Simulation summary

According to GW (G₀W₀@PBE), wurtzite AlP [P63mc] has a theoretical smallest direct gap of 3.296 eV. In experiments on AlP (F-43m), the smallest direct gap is 3.6 eV (298 K, at zone centre).

According to r²SCAN+rVV10, HfSe2 [P63/mmc] has a theoretical smallest direct gap of 1.081 eV. In experiments on HfSe2 (1T, P-3m1), the smallest direct gap is 2.02 eV (reflectivity).

According to HSE06 hybrid DFT, GaBN₂ [P3m1] has a theoretical smallest direct gap of 4.747 eV.

At the GW (G₀W₀@PBEsol) level, rock-salt PbTe [Fm-3m] (+2% biaxial strain in the (001) plane, other dimensions held) shows a theoretical smallest direct gap of 1.103 eV. Experiment gives unstrained PbTe (rocksalt, Fm-3m) a smallest direct gap of 0.32 eV (300 K, direct).

At the PW91 level, KBa₄Sb₃O [I4/mcm] shows a theoretical smallest direct gap of 1.144 eV.

At the r²SCAN0 level, Y2ScGaN4 [P4mm] shows a theoretical smallest direct gap of 2.411 eV.

According to PBE0@PBE, ordered Ge₁.₅Si₁.₅N₄ [Imm2] ([100] axis strained uniaxially by +2.25%) has a theoretical smallest direct gap of 3.851 eV.

According to GW (G₀W₀@LDA), rock-salt NaI (+0.8% isotropic strain within the (110) plane) has a theoretical smallest direct gap of 5.614 eV. Experimentally, unstrained NaI (Fm-3m) has a band gap of 5.9 eV.

At the GW (G₀W₀@PBE) level, Cs₂PdC₂ [P-3m1] shows a theoretical smallest direct gap of 2.425 eV.

According to PBE0, Ba₂TiZrO₆ [P4mm] has a theoretical smallest direct gap of 4.770 eV.

At the HSE06 hybrid DFT level, trigonal Te [P3₁21] (-1% isotropic strain within the (0001) plane) shows a theoretical smallest direct gap of 0.524 eV. Experiment gives unstrained Te (P3121) a band gap of 0.33 eV (298 K).

According to PBE0@PBE, Mg₂ZnO₃ [Immm] ((010) in-plane biaxial strain of -2.4%, no out-of-plane cell relaxation) has a theoretical smallest direct gap of 6.430 eV.

According to GGA-PBE, antifluorite Sr₂Si has a theoretical smallest direct gap of 0.339 eV.

At the GGA-PBEsol level, GeTe2O6 [P21/c] shows a theoretical smallest direct gap of 3.938 eV.

According to GGA-PBE, W4S3Se5 [P3m1] (+2% biaxial strain in the (0001) plane, other dimensions held) has a theoretical smallest direct gap of 1.003 eV.

At the HSE06@PBE level, GaB₅N₃As₃ [P-6m2] shows a theoretical smallest direct gap of 0.715 eV.